Calculated properties

| crystal | symmetry | case | functional | cell volume per atom [A^3/atom] | experimental value |
|---|---|---|---|---|---|
| NiAs-type PtSn | - | under an applied pressure of 2 GPa | LDA | 19.3 | PtSn (P63/mmc) at ambient pressure: volume = 19.81 Å³/atom (diffraction) |
| cubic dimagnesium plumbide | Fm3̄m | - | SCAN | 26.8 | volume = 26.62 Å³/atom (diffraction) |
| CsCl-type AgLi | Pm3̄m | (110) in-plane biaxial strain of +1% | PET-OMat-S (machine-learned potential) | 16.3 | unstrained AgLi (Pm-3m): volume = 15.90 Å³/atom (diffraction) |
| wurtzite aluminium nitride | P6₃mc | (0001) in-plane biaxial strain of -1.5% | PET-MAD-S 1.6+D3(BJ) (machine-learned potential) | 10.1 | unstrained AlN (P63mc): volume = 10.43 Å³/atom (diffraction) |
| tetragonal iridium disulphide | P4₂/mnm | - | PBEsol | 17.3 | IrS2 (Pnma): volume = 16.54 Å³/atom (diffraction) |
| trigonal Al₂NbRu₃ | P3̄m1 | - | r2SCAN | 14.1 | - |
| AlB2-type HfB2 | P6/mmm | at 10 GPa | PBEsol | 9.4 | HfB2 (P6/mmm) at ambient pressure: volume = 9.90 Å³/atom (diffraction) |
| zinc-blende gallium monophosphide | - | (001) in-plane biaxial strain of +0.8% | PBE | 21.1 | unstrained GaP (F-43m): volume = 20.24 Å³/atom (diffraction) |
| L12 Pt₃Sc | - | +4.5% axial strain in the [001] direction | PBEsol | 15.7 | unstrained Pt3Sc (Pm-3m): volume = 15.45 Å³/atom (diffraction) |
| AlB2-type VB2 | P6/mmm | at 15 GPa | r2SCAN | 7.4 | VB2 (P6/mmm) at ambient pressure: volume = 7.82 Å³/atom (diffraction) |
| tetragonal AuHf₂ | I4/mmm | - | LDA | 19.2 | volume = 20.19 Å³/atom (diffraction) |
| auricupride (AuCu₃) | - | under an applied pressure of 8 GPa | SCAN | 12.2 | AuCu3 (Pm-3m) at ambient pressure: volume = 13.08 Å³/atom (diffraction) |